Crystal & Space group & System & Theory & Result & experiment \\
\hline
rhombohedral AuInS2 & R-3m, rhombohedral & temperature: 300 & DFT (r2SCAN) & four-phonon scattering fraction for heat-carrying modes at 300 K from the Boltzmann transport equation with r2SCAN 9 %; thermal-conductivity-weighted median phonon mean free path at 300 K from r2SCAN BTE calculations 87.7 nm & - \\
rhombohedral YScSe2 & R-3m, rhombohedral & - & DFT (r2SCAN) & density 5.48 g/cm^3; ΔE vs. competing phases 25 meV atom⁻¹; cohesive energy Ec 5.20 eV atom⁻¹; N(EF) 0.55 per eV per atom & - \\
rhombohedral CsGeCl3 & R3m & - & a switching path (energies and Berry phases in r2SCAN+rVV10) & theoretical polarization switching field 7.4 MV/cm & - \\
trigonal Tb2CdTl3 & P3m1, trigonal & - & PBEsol, quasi-harmonic to first order & αL (directional mean, 300 K, PBEsol) 18.6 ppm/°C; mode-averaged Grüneisen parameter at 300 K calculated with the PBEsol functional 2.03; PBEsol thermal pressure coefficient at 300 K 3.30 MPa/K & - \\
tetragonal AgAu & P4/nmm, tetragonal & - & DFT (PBEsol) & bulk resistivity at room temperature 2 μΩ cm & - \\
rhombohedral Li3AlF6 (lithium hexafluoroaluminate) & R-3m, rhombohedral & - & r2SCAN+rVV10 & magnetic moment 0.0 μB/atom & - \\
trigonal Ac2O3 (actinium oxide) & P-3m1, trigonal & - & r2SCAN+rVV10 & cell volume per atom 18 A^3/atom & volume = 18.16 Å³/atom (diffraction) \\
LiNdTi2O6 & Pbcm & - & DFT (r2SCAN) & electronic part of the relative permittivity (εel) 5.43; lowest zone-center optical phonon frequency 43 cm^-1; maximum zone-center phonon frequency with LO-TO splitting 880 cm^-1; mean wavenumber of the polar vibrational modes 69 cm^-1 & - \\
triclinic WOSBr6 & P1, triclinic & - & r2SCAN+rVV10 & formation energy from the elements -0.6 eV atom⁻¹ & - \\
trigonal ordered BSe0.25S0.75 & P3m1, trigonal & - & DFT (r2SCAN) & magnetic moment 0.0 μB/atom & - \\